{"formula": "B11 TiAu", "sg": "P4/nmm", "xc": "rSCAN", "V/N [A^3/atom]": 17, "experimental value": "TiAu (Pm-3m): volume 17.23 Å³/atom (diffraction)"}
{"formula": "ScAgSnS4", "sg": "Imma", "xc": "PET-OMat-S (machine-learned potential)", "V/N [A^3/atom]": 23}
{"formula": "CsHTe", "sg": "P21/m", "case": "pressure: 2 GPa", "xc": "PBEsol", "V/N [A^3/atom]": 29}
{"formula": "Ag5Cu3", "sg": "I4mm", "xc": "HSE06", "V/N [A^3/atom]": 16}
{"formula": "Heusler NbCo2Al", "case": "-1.5% uniaxial strain parallel to [001]", "xc": "vdW-DF2", "V/N [A^3/atom]": 14}
{"formula": "Ag3PO4", "sg": "Pnma", "xc": "r2SCAN", "V/N [A^3/atom]": 14, "experimental value": "Ag3PO4 (P-43n): volume 13.68 Å³/atom (diffraction)"}
{"formula": "PbCdSn2Te4", "sg": "Imma", "xc": "r2SCAN", "V/N [A^3/atom]": 32}
{"formula": "MgSiO3 post-perovskite", "sg": "Cmcm", "case": "+2.4% uniaxial strain parallel to [100]", "xc": "r²SCAN+D3(BJ)", "V/N [A^3/atom]": 8, "experimental value": "unstrained MgSiO3 (Pbca): volume 10.41 Å³/atom (diffraction)"}
{"formula": "Ir3Si", "sg": "I4/mcm", "case": "+4.5% equibiaxial strain in (001)", "xc": "PET-OMAD-S (machine-learned potential)", "V/N [A^3/atom]": 14}
{"formula": "Nb4CoPt3Si4", "sg": "Pm", "xc": "PBEsol", "V/N [A^3/atom]": 14}
{"formula": "CdS", "sg": "R3m", "case": "+3% uniaxial strain parallel to [1-100]", "xc": "Stillinger-Weber (force field)", "V/N [A^3/atom]": 25, "experimental value": "unstrained CdS (F-43m): volume 24.81 Å³/atom (diffraction)"}
{"formula": "Sr2ZrTaO6", "sg": "Fm-3m", "xc": "r2SCAN", "V/N [A^3/atom]": 14}
{"formula": "ZnBe4S2Se3", "sg": "I-4m2", "xc": "SevenNet-l3i5 (machine-learned potential)", "V/N [A^3/atom]": 17}
{"formula": "Zr4S5Se2Te", "sg": "P3m1", "case": "pressure: 8 GPa", "xc": "r²SCAN+D3(BJ)", "V/N [A^3/atom]": 21}
{"formula": "PbCd2SeTe2", "sg": "P3m1", "case": "pressure: 1 GPa", "xc": "r2SCAN", "V/N [A^3/atom]": 36}
{"formula": "Hf5C4N", "sg": "R-3m", "xc": "r2SCAN", "V/N [A^3/atom]": 12}
{"formula": "Pb2ZrTiO6", "sg": "P4/mmm", "xc": "LDA+U", "V/N [A^3/atom]": 13}
{"formula": "Zn6SSe2Te3", "sg": "Amm2", "xc": "Stillinger-Weber (force field)", "V/N [A^3/atom]": 25}
{"formula": "Ba2LaNbO6", "sg": "Fm-3m", "xc": "PET-OMat-S (machine-learned potential)", "V/N [A^3/atom]": 17, "experimental value": "Ba2LaNbO6 (C2/m): volume 16.10 Å³/atom (diffraction)"}
{"formula": "Hg2Sn2AsSb3", "sg": "C2", "xc": "PBEsol", "V/N [A^3/atom]": 33}
{"formula": "Na2Hg2CaBi2", "sg": "R-3m", "case": "+2% biaxial strain in the (0001) plane", "xc": "PBEsol", "V/N [A^3/atom]": 30}
{"formula": "In2TaNbO8", "sg": "P2", "xc": "r2SCAN", "V/N [A^3/atom]": 12}
{"formula": "La5P4Sb", "sg": "C2/m", "case": "-0.5% biaxial strain in the (001) plane", "xc": "PET-OMat-S (machine-learned potential)", "V/N [A^3/atom]": 29}
{"formula": "LiScO2", "sg": "R-3m", "xc": "SevenNet-l3i5 (machine-learned potential)", "V/N [A^3/atom]": 13}
{"formula": "C2CuN2Se2", "sg": "C2/m", "case": "pressure: 0.5 GPa", "xc": "LDA", "V/N [A^3/atom]": 16}
{"formula": "orthorhombic BeSiN2", "sg": "Pna21", "case": "-1% equibiaxial strain in (010)", "xc": "HSE06", "V/N [A^3/atom]": 8, "experimental value": "unstrained BeSiN2 (Pna21): volume 8.36 Å³/atom (diffraction)"}
{"formula": "A15 Mo3Ge", "sg": "Pm-3n", "case": "pressure: 6 GPa", "xc": "MACE-MPA-0 (machine-learned potential)", "V/N [A^3/atom]": 15}
{"formula": "COS", "sg": "R3m", "case": "pressure: 2 GPa", "xc": "LDA", "V/N [A^3/atom]": 16}
{"formula": "HfTaSe4", "sg": "P-3m1", "case": "+1% equibiaxial strain in (0001)", "xc": "r²SCAN+D3(BJ)", "V/N [A^3/atom]": 24}
{"formula": "LiBiO2", "sg": "P63/mmc", "xc": "HSE06", "V/N [A^3/atom]": 17, "experimental value": "LiBiO2 (Ibam): volume 14.51 Å³/atom (diffraction)"}
{"formula": "ZrMnPd6", "sg": "P4/mmm", "xc": "r2SCAN", "V/N [A^3/atom]": 15}
{"formula": "Rb4MoS4", "sg": "P-43m", "xc": "LDA", "V/N [A^3/atom]": 30}